Simulation summary

crystal; symmetry; system; functional; remark; result; observed
rhombohedral arsenic(III) iodide (AsI3); #148; -; OFR2; it relaxed far from the starting structure; formation energy per atom -0.20 eV/atom; formation enthalpy = -13.7 kcal/mol (298 K)
γ-cesium lead triiodide; -; on the r2SCAN+rVV10 structure; DD-r2SCANH with spin-orbit coupling; -; calculated smallest direct band-gap energy Eg,dir 1.77 eV; -
orthorhombic ferric oxychloride (FeOCl); #59; -; vdW-DF-cx; -; cell volume per atom 16.1 Å^3/atom; volume = 16.47 Å³/atom (diffraction)
perovskite potassium cobalt trifluoride; -; -; r2SCANh; -; cell volume per atom 13.3 Å^3/atom; volume = 13.49 Å³/atom (diffraction)
LaNiO2; P4/mmm; -; MS2; -; compression modulus 161 GPa; -
hemimorphite (Zn4Si2O7(OH)2·H2O); -; -; PBE+D3; -; formation energy per atom -1.73 eV/atom; formation enthalpy = -3865 kJ/mol for Zn4Si2H4O10 (298.15 K, melt solution calorimetry)
reedmergnerite (NaSi3BO8); -; -; PBE0; -; "isotropic modulus of rigidity 49.9 GPa; Young's modulus (isotropic average) 122 GPa; Poisson's ratio (polycrystalline average) 0.222; stiffness matrix element C11 227 GPa; stiffness matrix element C12 12.0 GPa; stiffness matrix element C13 48.8 GPa"; -
hexagonal Co3CeB2; #191; -; revPBE; -; "a-axis lattice constant 5.061 Å; length of lattice vector c 3.035 Å"; a = 5.057 Å (298 K)
trigonal Nb2Mn4O9; #165; -; revPBE+D3; D3 may have made this false; "a-axis lattice constant 5.299 Å; length of lattice vector c 14.276 Å"; a = 5.329, c = 14.315 Å (diffraction)
wurtzite indium(III) nitride; -; -; r2SCAN+rVV10; -; formation energy per atom -0.15 eV/atom; formation enthalpy = -4.6 kcal/mol (wurtzite, 298 K)
fcc palladium; -; -; AM05; -; μ_spin(Pd) 0.00 Bohr magnetons; -
orthorhombic calcium metatantalate (CaTa2O6); #62; -; revPBE+D3; -; formation energy per atom -2.95 eV/atom; -